Simulation summary

lanthanum scandate (P3m1), pressure: 4.5 GPa; WC; computed Eg^dir: 3.823 eV [observed: LaScO3 (Pnma) at ambient pressure: band gap = 6.0 eV (onset of optical conductivity)]
Nb2LiNaO6 (R3); GW (G0W0 from PBE); computed band gap Eg: 4.64 eV